HSE06+D3 run on strontium iodide (R-3m), Br_I (site 2 of 2), 1 in 16 (remark: doubtful: two programs disagree under rVV10) finished: lattice constant c = 42.42 Å
HSE06 run on AlIn5P6 (Pmm2), Va_P⁰ (site 3 of 4), 24-atom cell, from the pure elements (remark: doubtful: it includes the strain energy of another functional's geometry) finished: E_f = 2.91 eV
r²SCAN+rVV10+SOC run on PbAu2PtLa4 (Cm) (remark: doubtful: it includes the strain energy of another functional's geometry) finished: enthalpy of formation = -0.91 eV/atom
rev-vdW-DF2 run on Ti2NbC3 (P-3m1), (10-10)-oriented surface, 10.7 Å film finished: mean density of states in a window of roughly ±0.2 eV centred on E_F = 0.305 states/eV per atom
rVV10 run on palladium tetrafluoride (Cmce) finished: atomic volume = 12.4 Å^3/atom [experiment: PdF4 (Fdd2): volume 12.57 Å³/atom (diffraction)]
r2SCAN run on TaZr3C2N2 (R-3m), Va_Ta⁰, 32-atom cell finished: mean density of states in a window of roughly ±0.4 eV centred on E_F = 0.239 states/eV per atom
HSE06 run on VHfS2Se2, In_V in a sheet, 1 in 6 finished: workfunction = 6.38 eV
MACE-MPA-0 (machine-learned potential) run on BiSn4AsP (P21/m) (remark: doubtful: it relaxed to a cell whose proportions differ from the given one's by over 8%) finished: atomic volume = 26.9 Å^3/atom
PBEsol run on CuNiLaSi2 (I-4m2), (100)-oriented surface, 8.2 Å film finished: surface energy = 1.65 J/m2
BEEF-vdW run on Ni2Co2Ru3 (Cm) (remark: doubtful: it includes the strain energy of another functional's geometry) finished: enthalpy of formation = 0.18 eV/atom
r2SCAN run on Ir2Ti3Ge3 (P-62m), Va_Ge⁰, 24-atom cell (remark: doubtful: the average over energy may be far from the value at the Fermi level itself, and can even change the other way) finished: mean density of states in a window of roughly ±0.4 eV centred on E_F = 0.633 states/eV per atom
HSE06 run on Cd2CuP2O8 (P-1), (001) surface, 19.5 Å film finished: EA = 3.87 eV
r2SCAN run on Cu4Pt5 (I4/mmm), (100)-oriented surface, 8.1 Å film finished: surface energy = 1.86 J/m2
r²SCAN+SOC run on Sn3Si4C3 (P1), P_C (site 3 of 3), 1 in 9 (remark: doubtful: it includes the strain energy of another functional's geometry) finished: ΔE_sub = -0.81 eV
LDA run on IrHfSr2O6 (C2/m) finished: mean density of states in a window of roughly ±0.4 eV centred on E_F = 0.441 states/eV per atom, largest local spin magnetic moment μ_spin = 0.002 Bohr magnetons
HSE06 run on PtRh2Mg5 (Pbam), Rh_Pt⁰, 32-atom cell finished: mean density of states in a window of roughly ±0.4 eV centred on E_F = 0.291 states/eV per atom
optB88-vdW run on Al2Pd (Fm-3m), Ti_Al, 1 in 32 (remark: doubtful) finished: mean density of states in a window of roughly ±0.4 eV centred on E_F = 0.394 states/eV per atom
r2SCAN run on PtCo8 (I4/mmm) finished: net magnetization = 1.72 Bohr magnetons per atom
MS-B86bl run on 1T-silicon ditelluride (P-3m1) finished: mean density of states in a window of roughly ±0.4 eV centred on E_F = 0.407 states/eV per atom
LDA run on IrAl3 (P63/mmc), (0001) surface, 7.7 Å film finished: surface energy = 1.63 J/m2
r2SCAN run on Co2HfSi2 (I4/mmm), In substituting for Hf, 20% In finished: mean density of states in a window of roughly ±0.4 eV centred on E_F = 0.496 states/eV per atom
PBEsol+SOC run on MgPtIn (F-43m) finished: mean density of states in a window of roughly ±0.4 eV centred on E_F = 0.440 states/eV per atom
r2SCAN run on Zn2Ca3As4 (C2/m), (010)-oriented surface, 4.1 Å film finished: valence band maximum below the vacuum level = 3.88 eV
HSE06 run on ordered In0.8Al0.2P0.2As0.8 (I-4m2) finished: atomic volume = 26.7 Å^3/atom
PET-OMat-S+D3(BJ) (machine-learned potential) run on AuN2Te (P-1) finished: compression modulus = 9 GPa
MGGAC run on ordered In0.2Al0.8N (I-4), (100)-oriented surface, 3.5 Å film finished: valence band maximum below the vacuum level = 6.04 eV
HSE06 run on Ga6Nb10C (P-31m), Si_Ga, 1 in 12 finished: mean density of states in a window of roughly ±0.4 eV centred on E_F = 0.391 states/eV per atom
HSE06 run on PbSnSTe (P-1), neutral H interstitial, 32-atom cell, from the pure elements (remark: doubtful: it includes the strain energy of another functional's geometry) finished: E_f = 1.20 eV
HSE06 run on Au3Sb2 (Ibam), (010) surface, 5.7 Å film finished: mean density of states in a window of roughly ±0.2 eV centred on E_F = 0.484 states/eV per atom
PBEsol run on BaYF5 (C2/c) finished: a-axis lattice constant = 4.393 Å, unit-cell parameter b = 16.07 Å, lattice constant c = 5.832 Å
HSE06 run on Cd2Ba (Imma), (110)-oriented surface, 11.0 Å film finished: theoretical band-gap energy = 0.00 eV
r2SCAN run on hexagonal close-packed nickel, Mn_Ni, 1 in 36 finished: a-axis lattice constant = 2.453 Å, lattice constant c = 4.064 Å, average distance from the dopant site to its 12 nearest neighbors = 2.479 Å, volumetric strain based on volume per atom = 0.610 %